| crystal | symmetry | case | experiment | functional | remark | result |
|---|---|---|---|---|---|---|
| LuCoIn4 intermetallic | P2/m | - | - | DFT (PBE) | - | unit-cell parameter a 4.411 Å; b lattice parameter 4.466 Å; c 14.06 Å; β (conventional cell) 98.60 deg |
| NiAs-type CrTe | - | - | saturation moment per atom = 1.25 μB | BLYP | - | magnetic moment per atom 1.99 μB per atom |
| Li8HfO6 | R-3 | - | - | DFT (PBEsol) | - | unit-cell parameter a 5.442 Å; c 15.35 Å; mass per unit volume 4.175 g/cm3; ⟨d_NN⟩ 1.924 Å; shortest Li–X distance (X in the first shell) 1.875 Å; maximum first-shell bond length around lithium 2.619 Å |
| Hf2O8SiTa | P-4m2 | under 1.5 GPa pressure | - | DFT (PBE) | - | unit-cell parameter a 3.504 Å; c 10.46 Å; mass per unit volume 8.968 g/cm3; ⟨d_NN⟩ 1.979 Å |
| ordered W0.5Mo0.5Se0.25Te1.75 | Pm | - | - | DFT (r2SCAN) | doubtful: it includes the strain energy of another functional's geometry | E_form -0.23 eV atom⁻¹ |
| yttrium scandium indium nitride YSc2InN4 | P2/m | under biaxial strain of +3.6% in the (001) plane, other dimensions fixed | - | DFT (r2SCAN) | - | ⟨d_NN⟩ 2.345 Å; shortest Y–X distance (X in the first shell) 2.423 Å; maximum first-shell bond length around yttrium 2.438 Å |
| alpha-Bi2O5Se | - | +1.6% (001) biaxial strain | - | PBE+D3(BJ) | - | total energy per atom referenced to zero strain 1.935 meV atom⁻¹; ⟨σ_∥⟩ (tension positive) 1.154 GPa |
| molybdenum rhenium sulfide MoReS4 | P-6m2 | - | - | DFT (LDA) | - | electronic density of states near the Fermi level (within about 0.2 eV) 0.609 states/eV per atom |
| lithium germanide Li3Ge | Fm-3m | constrained to the In3Ge lattice | - | PW91 | doubtful | electronic density of states near the Fermi level (within about 0.2 eV) 0.518 states/eV per atom |
| ordered Cd0.2Mg0.8S0.6Se0.4 | R3m | - | - | DFT (PBEsol) | - | m_e* 0.21 m_e |
| Ag2NiSn intermetallic | Pm | - | - | DFT (PBE) | - | electronic density of states near the Fermi level (within about 0.2 eV) 0.434 states/eV per atom |
| ordered InP0.8Sb0.2 | R3m | +2% (11-20) biaxial strain | - | GFN1-xTB (tight binding) | - | total energy per atom referenced to zero strain 6.425 meV atom⁻¹; ⟨σ_∥⟩ (tension positive) 1.954 GPa |
| silver potassium tantalum sulfide AgKTa2S6 | Cmmm | - | - | optB88-vdW | - | atomic volume 21.1 Å³/atom |
| zirconium chloride ZrCl4 | P2/c | under uniaxial strain of -1% in the [100] direction | - | HSE06@PBE | - | calculated lowest direct bandgap 5.208 eV |
| HgPbSSe | P3m1 | - | - | HSE06@PBE | - | calculated bandgap 0.95 eV |
| Sn3Ge2SiN8 | Pm | - | - | HSE06@PBE | - | calculated lowest direct bandgap 2.342 eV |
| ZrCuSi2 | P4/nmm | -1% biaxial strain in the (001) plane | - | DFT (r2SCAN) | - | out-of-plane strain ε_⊥ for the (001) orientation 0.954 % |
| Li2O | Pn-3m | - | - | PET-OMAD-S (machine-learned potential) | - | lowest optical-branch frequency at the BZ center (negative for an imaginary mode) -85.17 cm-1 |
| CuH2NaS2 | Pccm | - | - | DFT (PBE) | - | m_e* 0.34 m_e |
| Ag4PdNiSn2 intermetallic | Pm | -2% (001) biaxial strain | - | DFT (PBEsol) | - | electronic density of states near the Fermi level (within about 0.2 eV) 0.409 states/eV per atom; total energy per atom referenced to zero strain 5.714 meV atom⁻¹; ⟨σ_∥⟩ (tension positive) -2.405 GPa |
| palladium platinum nickel silicide PdPtNi2Si4 | Pm | ε = +4.5% along [010], all other strain components zero | - | SCAN | - | electronic density of states near the Fermi level (within about 0.2 eV) 0.257 states/eV per atom |
| hafnium tin oxide HfSnO4 | P2/c | - | - | DFT (PBEsol) | - | atomic volume 13.8 Å³/atom |
| cadmium nickel tungsten oxide Cd2NiWO6 | R-3 | - | - | DFT (r2SCAN) | - | magnetic moment per atom 0.00 μB per atom |
| Ge2Si2TiV | F222 | - | - | DFT (PBE) | - | electronic density of states near the Fermi level (within about 0.2 eV) 0.348 states/eV per atom |
| ordered Sn0.125Si0.375Ge0.5 | P-43m | - | - | DFT (PBE) | - | E_form 0.07 eV atom⁻¹ |
| tungsten telluride WTe2 | Pmn2_1 | under uniaxial strain of -1% in the [010] direction | WTe2 (1T' monolayer, Pmn21): band gap = 0.06 eV (monolayer, film, doped, ARPES) | PBE+D3(BJ) | - | calculated bandgap 0.00 eV |
| S2Se4Sn3 | - | 2D sheet, in-plane uniaxial ε = -1%, ⊥ shortest lattice translation | - | DFT (PBE) | - | m_e* 0.35 m_e |
| AuAgCd2 intermetallic | Fm-3m | - | - | r2SCAN+D3(BJ) | - | electronic density of states near the Fermi level (within about 0.2 eV) 0.236 states/eV per atom; mean magnitude of the group velocity on the Fermi surface 15.20 10⁵ m/s; G_Hill 20.01 GPa; E_VRH 56.55 GPa; stiffness matrix element C11 111.1 GPa; stiffness matrix element C12 106.6 GPa |
| indium sulfide InS | R3m | - | InS (orthorhombic, Pnnm): density = 5.2 g/cm³ (298 K) | PBE+D3(BJ) | - | mass per unit volume 4.652 g/cm3; ⟨d_NN⟩ 2.534 Å; unit-cell parameter a 3.883 Å; c 24.10 Å; average distance from the S site to its 3 nearest neighbors 2.534 Å |
| AsIn6Sb5 | Pm | - | - | DFT (PBEsol) | - | unit-cell parameter a 7.898 Å; b lattice parameter 4.564 Å; c 11.17 Å; mass per unit volume 5.662 g/cm3; ⟨d_NN⟩ 2.760 Å; β (conventional cell) 90.06 deg |
| sodium tin arsenide NaSn2As2 | R-3m | under biaxial strain of +1% in the (0001) plane, other dimensions fixed | - | DFT (PBEsol) | - | ⟨d_NN⟩ 2.779 Å; shortest As–X distance (X in the first shell) 2.699 Å; maximum first-shell bond length around arsenic 2.699 Å |
| indium gallium zinc oxide InGaZnO4 | R3m | +2.4% (0001) biaxial strain | unstrained InGaZnO4 (phase not stated): electronic permittivity = 3.6 | DFT (PBEsol) | doubtful | average high-frequency dielectric constant 4.692; long-wavelength index of refraction (isotropic average) 2.166 |